With r²SCAN, we obtain for antifluorite Rh2P an average volume per atom of 14 Å^3/atom. In the lab, it shows a volume of 13.85 Å³/atom (diffraction).

Calculations on fluorite-type BaF2 (pressurized to 12 GPa) with PBEsol (remark: without LO-TO splitting) yield a highest Γ-point phonon frequency of 304 cm-1. When BaF2 (fluorite, Fm-3m) at ambient pressure is measured, the highest zone-centre phonon is 240.9 cm⁻¹ (single crystal, 300 K, Raman spectroscopy).